We ran DFT-LDA on rock-salt BaS in Fm-3m (pressurized to 0.5 GPa) and found that its Hill-averaged Poisson ratio is 0.277, its vL (polycrystal) is 4.447 km/s, its transverse elastic wave velocity in the polycrystal is 2.471 km/s and its θD^el is 261.6 K.

We ran optB88-vdW on ordered In0.25Al0.75P in P-43m and found that its calculated direct band gap is 1.805 eV.

When ZnTe in F-43m (under biaxial strain of -1.5% in the (110) plane, other dimensions fixed) is calculated with HSE06 hybrid DFT, the calculated VBM–CBM gap is 2.39 eV. In the lab, unstrained ZnTe (F-43m) shows a band gap of 2.28 eV (298 K).

When Al3Ag in P4/mmm is calculated with PET-OMAD-S (machine-learned potential), the volume is 16.1 Å^3/atom.

When Al5MoWTi in P4/mmm is calculated with DFT (PBE), the density of states N(E) averaged over approximately EF ± 0.2 eV is 0.706 states/eV per atom.

We ran PET-OMAD-S (machine-learned potential) on K4HI3 in Pm-3m (remark: doubtful: the cell and its end members may not have kept one structure) and found that its mixing enthalpy with respect to Fm-3m KI and Fm-3m KH is 60.74 meV atom⁻¹.

When GaScY2N4 in R-3m (in the unit cell of Y2ScInN4) is calculated with PET-OMAD-S (machine-learned potential), the stiffness matrix element C11 is 250.2 GPa, the stiffness matrix element C12 is 114.1 GPa, the stiffness matrix element C13 is 57.60 GPa, the stiffness matrix element C33 is 294.3 GPa and the stiffness matrix element C44 is 29.48 GPa.

When GaScYN3 in P3m1 is calculated with PET-OMat-S+D3(BJ) (machine-learned potential), the stiffness matrix element C44 is 74.44 GPa, the Hill-averaged Poisson ratio is 0.319, the vL (polycrystal) is 6.982 km/s, the transverse elastic wave velocity in the polycrystal is 3.597 km/s and the θD^el is 528.5 K.

When rock-salt SrSe in Fm-3m (+0.75% uniaxial strain along [001]) is calculated with optB86b-vdW, the harmonic average of the effective mass of holes over crystal directions is 0.421 m₀, the strain energy Es is 0.506 meV atom⁻¹ and the σ_uniaxial (tensile > 0) is 0.753 GPa.

We ran DFT (PBEsol) on cubic GaN and found that its compression modulus is 188 GPa. When GaN (wurtzite, P63mc) is measured, the bulk modulus is 210 GPa (Brillouin scattering).

When SnAg in P-3m1 (in the unit cell of AgAl) is calculated with DFT (PBEsol) (remark: doubtful), the ρph(300 K) in the ab plane is 3.959 micro-ohm cm, the c-axis ρe-ph at room temperature is 5.246 micro-ohm cm, the EPC constant λ is 0.416 and the electron mean free path at room temperature is 15.96 nm.

We ran DFT (PBEsol) on IrCuAl2 in P4/mmm (remark: doubtful) and found that its mean magnitude of the group velocity on the Fermi surface is 6.835 10⁵ m/s.

When WC-type MoP (pressurized to 4 GPa) is calculated with PET-OMAD-S (machine-learned potential), the volume is 13.8 Å^3/atom. When MoP (P-6m2) at ambient pressure is measured, the volume is 14.35 Å³/atom (diffraction).

We ran revPBE+D3 on fluorite-type SrCl2 in Fm-3m (pressurized to 3 GPa) and found that its volume is 27.5 Å^3/atom. When SrCl2 (Fm-3m) at ambient pressure is measured, the volume is 28.30 Å³/atom (diffraction).

When MgO in Fm-3m is calculated with DFT (PBE) (remark: without LO-TO splitting), the top zone-centre optical mode is 374 cm-1. In the lab, it shows a highest zone-centre phonon of 396 cm⁻¹ (rocksalt, single crystal, 300 K, infrared spectroscopic ellipsometry).

When Zn2CdO3 in I-4m2 is calculated with DFT (PBE), the volume is 13.7 Å^3/atom.